Calculated properties

Crystal; Space group; Case; experimental value; Theory; Remark; Result
rock-salt CsCl; -; -; "CsCl (CsCl type, Pm-3m): shear modulus 10.14 GPa (286 K, Hill average from single-crystal constants, ultrasonic pulse); CsCl (cubic, Pm-3m): Young's modulus 25 GPa (293 K, polycrystal average from single-crystal data)"; PET-OMAD-S (machine-learned potential); -; "polycrystalline shear modulus in the Voigt-Reuss-Hill approximation 6.56 GPa; E_Hill 17.12 GPa; elastic constant C11 33.12 GPa; elastic constant C12 5.31 GPa; elastic constant C44 3.76 GPa; maximum phonon frequency at Γ (simulation cell) 104.3 cm-1"
GaScN2; R-3m; -; -; PBEsol; -; "polycrystalline shear modulus in the Voigt-Reuss-Hill approximation 130.7 GPa; E_Hill 326.6 GPa; elastic constant C11 428.4 GPa; elastic constant C12 129.7 GPa; elastic constant C13 98.28 GPa"
rhombohedral ordered Ga0.5Al0.5Sb; No. 160; -; -; PBEsol; -; "polycrystalline shear modulus in the Voigt-Reuss-Hill approximation 29.89 GPa; E_Hill 75.41 GPa; elastic constant C11 97.66 GPa; elastic constant C12 32.80 GPa; elastic constant C13 27.47 GPa"
cubic AlCu2Ni; No. 216; -; -; PET-OMat-S (machine-learned potential); -; "polycrystalline shear modulus in the Voigt-Reuss-Hill approximation 33.87 GPa; E_Hill 94.50 GPa; elastic constant C11 151.9 GPa; elastic constant C12 149.4 GPa; elastic constant C44 106.8 GPa; Hill-averaged Poisson ratio 0.395"
rhombohedral CoLiSe2; No. 166; -; -; PBEsol; -; "polycrystalline shear modulus in the Voigt-Reuss-Hill approximation 33.41 GPa; E_Hill 85.24 GPa; elastic constant C11 154.7 GPa; elastic constant C12 49.90 GPa; elastic constant C13 34.98 GPa"
tetragonal MgCaS2; No. 123; -; -; PBEsol; -; "polycrystalline shear modulus in the Voigt-Reuss-Hill approximation 45.61 GPa; E_Hill 111.8 GPa; maximum phonon frequency at Γ (simulation cell) 321.4 cm-1; enthalpy of mixing ΔH_mix from the Fm-3m end members CaS and MgS 71.12 meV per atom; Hill-averaged Poisson ratio 0.226; longitudinal wave velocity of the polycrystalline aggregate 6.970 km/s"
antifluorite Na2O; -; -; -; PBEsol; -; "polycrystalline shear modulus in the Voigt-Reuss-Hill approximation 31.84 GPa; E_Hill 78.42 GPa; elastic constant C11 107.4 GPa; elastic constant C12 19.30 GPa; elastic constant C44 25.57 GPa; maximum phonon frequency at Γ (simulation cell) 350.9 cm-1"
tetragonal AlRhTaTi; No. 99; -; -; PET-MAD-S 1.6 (machine-learned potential); -; "polycrystalline shear modulus in the Voigt-Reuss-Hill approximation 59.21 GPa; E_Hill 158.3 GPa; elastic constant C11 279.8 GPa; elastic constant C12 95.35 GPa; elastic constant C13 127.1 GPa; elastic constant C33 204.7 GPa"
cubic BiK3; No. 225; -; -; PBEsol; -; "polycrystalline shear modulus in the Voigt-Reuss-Hill approximation 6.84 GPa; E_Hill 17.46 GPa; elastic constant C11 16.00 GPa; elastic constant C12 11.57 GPa; elastic constant C44 13.87 GPa"
trigonal InAg2Au; No. 164; -; -; PBEsol; -; "polycrystalline shear modulus in the Voigt-Reuss-Hill approximation 23.08 GPa; E_Hill 64.43 GPa; elastic constant C11 125.3 GPa; elastic constant C12 90.42 GPa; elastic constant C13 85.25 GPa; elastic constant C33 160.1 GPa"
rhombohedral ZnSiN2; No. 160; -3% equibiaxial strain in (0001); -; PBEsol; -; "polycrystalline shear modulus in the Voigt-Reuss-Hill approximation 97.07 GPa; E_Hill 253.9 GPa; elastic constant C11 386.6 GPa; elastic constant C12 150.6 GPa; elastic constant C13 119.1 GPa"
hexagonal ordered Ta0.5Nb0.5ZrN2; No. 187; -; -; PET-MAD-S 1.6 (machine-learned potential); -; "polycrystalline shear modulus in the Voigt-Reuss-Hill approximation 179.0 GPa; E_Hill 429.8 GPa; elastic constant C11 483.1 GPa; elastic constant C12 134.2 GPa; elastic constant C13 95.90 GPa; elastic constant C33 533.5 GPa"
monoclinic ordered Ta0.5Nb0.5P; No. 7; -; -; PBE; -; "polycrystalline shear modulus in the Voigt-Reuss-Hill approximation 116.6 GPa; E_Hill 292.3 GPa; maximum phonon frequency at Γ (simulation cell) 402.8 cm-1; enthalpy of mixing ΔH_mix from the I41md end members NbP and TaP -1.601 meV per atom; Hill-averaged Poisson ratio 0.253; longitudinal wave velocity of the polycrystalline aggregate 6.354 km/s"
tetragonal Ta2NbC3; No. 139; -; -; PET-OMat-S (machine-learned potential); -; "polycrystalline shear modulus in the Voigt-Reuss-Hill approximation 175.4 GPa; E_Hill 441.3 GPa; elastic constant C11 531.1 GPa; elastic constant C12 246.1 GPa; elastic constant C13 141.7 GPa; elastic constant C33 615.8 GPa"
rock-salt LiCl; No. 225; -; shear modulus 19.23 GPa (rock salt, 295 K, Hill average of single-crystal constants, ultrasonic pulse), Young's modulus 47.97 GPa (NaCl structure, polycrystal, 298 K, Voigt-Reuss-Hill average of single-crystal constants, from single-crystal elastic constants), C11 49.43 GPa (NaCl structure, single crystal, 298 K, adiabatic, ultrasonic), C12 23.1 GPa (single crystal, 295 K), C44 24.6 GPa (rock-salt, single crystal, 298 K); PBEsol; -; "polycrystalline shear modulus in the Voigt-Reuss-Hill approximation 23.99 GPa; E_Hill 58.70 GPa; elastic constant C11 64.36 GPa; elastic constant C12 20.88 GPa; elastic constant C44 25.62 GPa"
zinc-blende ZnSe; F-43m; -1.6% biaxial strain in the (001) plane; unstrained ZnSe (F-43m): shear modulus 29.1 GPa, Young's modulus 70.3 GPa, Poisson's ratio 0.28 (polycrystal, CVD); PBEsol; -; "polycrystalline shear modulus in the Voigt-Reuss-Hill approximation 28.54 GPa; E_Hill 75.35 GPa; strain-induced change in total energy 3.359 meV per atom; average of the two in-plane principal stresses (tension taken as positive) -1.337 GPa; Hill-averaged Poisson ratio 0.320"
rhombohedral CaCN2; No. 166; -; -; PET-OMAD-S (machine-learned potential); -; "polycrystalline shear modulus in the Voigt-Reuss-Hill approximation 15.54 GPa; E_Hill 43.46 GPa; elastic constant C11 97.98 GPa; elastic constant C12 37.23 GPa; elastic constant C13 52.28 GPa; elastic constant C33 203.5 GPa"
altaite (PbTe); -; -; shear modulus 21.1 GPa (rock salt, ultrasonic sound velocity), Young's modulus 56 GPa (cubic, polycrystal, 293 K, isotropic average from single-crystal data), C11 107.95 GPa (single crystal, 303.2 K), C12 7.65 GPa (303.2 K, measured by Houston et al.), C44 13.43 GPa (single crystal, 303.2 K), Poisson's ratio 0.28 (300 K, ultrasonic pulse-echo); LDA; -; "polycrystalline shear modulus in the Voigt-Reuss-Hill approximation 29.20 GPa; E_Hill 73.08 GPa; elastic constant C11 137.5 GPa; elastic constant C12 4.72 GPa; elastic constant C44 15.61 GPa; Hill-averaged Poisson ratio 0.251"
epsilon-TiH2; I4/mmm; -; -; PET-MAD-S 1.6 (machine-learned potential); doubtful: it relaxed to a cell whose proportions differ from the given one's by over 8%; "polycrystalline shear modulus in the Voigt-Reuss-Hill approximation 24.87 GPa; E_Hill 69.64 GPa; elastic constant C11 156.6 GPa; elastic constant C12 82.95 GPa; elastic constant C13 107.8 GPa; elastic constant C33 137.1 GPa"
L12 PtCu3; -; -; -; PET-OMAD-S (machine-learned potential); -; "polycrystalline shear modulus in the Voigt-Reuss-Hill approximation 59.75 GPa; E_Hill 161.8 GPa; maximum phonon frequency at Γ (simulation cell) 234.2 cm-1; enthalpy of mixing ΔH_mix with respect to pure Fm-3m platinum and Fm-3m copper -132.0 meV per atom; Hill-averaged Poisson ratio 0.354; longitudinal wave velocity of the polycrystalline aggregate 4.509 km/s"
KNa3H4; Pm-3m; -; -; PET-OMAD-S (machine-learned potential); -; "polycrystalline shear modulus in the Voigt-Reuss-Hill approximation 15.19 GPa; E_Hill 35.84 GPa; maximum phonon frequency at Γ (simulation cell) 938.9 cm-1; enthalpy of mixing ΔH_mix from the Fm-3m end members NaH and KH 43.02 meV per atom; Hill-averaged Poisson ratio 0.180; longitudinal wave velocity of the polycrystalline aggregate 5.200 km/s"
ferroelectric NbLiO3; No. 161; -; shear modulus 66.86 GPa (trigonal, single crystal, 298 K, Hill average of single-crystal constants, adiabatic, ultrasonic pulse), Young's modulus 170 GPa, C11 203 GPa (single crystal, constant field), C12 53 GPa (single crystal, constant field), C13 75.2 GPa (single crystal); PBEsol; -; "polycrystalline shear modulus in the Voigt-Reuss-Hill approximation 67.21 GPa; E_Hill 169.0 GPa; elastic constant C11 202.4 GPa; elastic constant C12 61.22 GPa; elastic constant C13 71.46 GPa"
rhombohedral BiRbS2; No. 166; -; -; PBEsol; -; "polycrystalline shear modulus in the Voigt-Reuss-Hill approximation 23.64 GPa; E_Hill 59.61 GPa; elastic constant C11 76.27 GPa; elastic constant C12 21.47 GPa; elastic constant C13 27.45 GPa"
hexagonal CuIr; No. 187; -; -; PET-OMAD-S (machine-learned potential); -; "polycrystalline shear modulus in the Voigt-Reuss-Hill approximation 96.61 GPa; E_Hill 256.8 GPa; elastic constant C11 439.7 GPa; elastic constant C12 207.8 GPa; elastic constant C13 147.7 GPa; elastic constant C33 382.7 GPa"